Simulation summary

According to HSE06@PBE, ordered GaSe₀.₅S₀.₅ in P-6m2, hexagonal (-2.4% biaxial strain in the (0001) plane) has a calculated energy band gap of 2.3 eV.
According to DFT (PBE), TiIrO4 in I-4m2 has a V/N of 12 Å^3/atom.
According to MACE-MPA-0 (machine-learned potential), intermetallic TaRuCoAl in P4mm, tetragonal has a V/N of 14 Å^3/atom.
At the DFT (LDA) level, the lead zirconium tin oxide Pb₂ZrSnO₆ in Pmm2, orthorhombic shows an enthalpy of formation of -2.3 eV atom⁻¹.
At the DFT (PBEsol) level, zinc-blende ScN in F-43m, cubic (at 4.5 GPa) shows a V/N of 14 Å^3/atom. Measurements on ScN (Fm-3m) at ambient pressure find a volume of 10.94 Å³/atom (diffraction).
At the PBE0@PBE level, KAgGeF₆ in F-43m, cubic (on the lattice of KAgSiF6) shows a calculated lowest direct band-gap energy E_dir of 4.921 eV.
At the PBEsol+D3 level, wurtzite AlN in P6₃mc, hexagonal (-0.8% uniaxial strain along [0001]) (remark: without LO-TO splitting) shows a highest phonon wavenumber at q = 0 (without LO–TO splitting) of 736 cm^-1. As measured, AlN (F-43m) has a highest zone-centre phonon of 646 cm⁻¹ (film, infrared spectroscopic ellipsometry).
According to DFT (r2SCAN), Hf2GeO6 in Immm has a calculated lowest direct band-gap energy E_dir of 1.637 eV.